DFT results

CuBa2O2Cl [R-3m] by r²SCAN+rVV10 -> volume 24.6 Å³/atom; vs experiment: volume = 24.99 Å³/atom (diffraction)
Zr2ON2 [C2/m] by r2SCAN meta-GGA -> volume 12.2 Å³/atom
Co2CaGe2 [I4/mmm] by r²SCAN+rVV10 -> volume 15.8 Å³/atom
Ga15SbN16 [P3m1] by r²SCANh -> volume 11.7 Å³/atom
Ga32As31N [P-43m], no spin by r2SCAN meta-GGA -> volume 22.3 Å³/atom
MgO [Fm-3m] by r2SCAN meta-GGA -> volume 9.2 Å³/atom; vs experiment: volume = 9.31 Å³/atom (296 K, diffraction)
Ir2MgCa2 [Immm], no spin by r2SCAN meta-GGA -> volume 21.4 Å³/atom
Sc3GaO [Pm-3m] by r²SCAN+rVV10 -> volume 16.2 Å³/atom
CrMg26O27 [I4/mmm] by r2SCAN meta-GGA -> volume 9.3 Å³/atom
Sr2AgO2Br [R-3m] by r²SCAN+rVV10 -> volume 22.8 Å³/atom
thallous phosphate [P63] by r2SCAN meta-GGA -> volume 20.0 Å³/atom
TlKO2 [R-3m] by r2SCAN meta-GGA -> volume 15.7 Å³/atom
AlB2-type NbB2 [P6/mmm] by r²SCAN+rVV10 -> volume 9.2 Å³/atom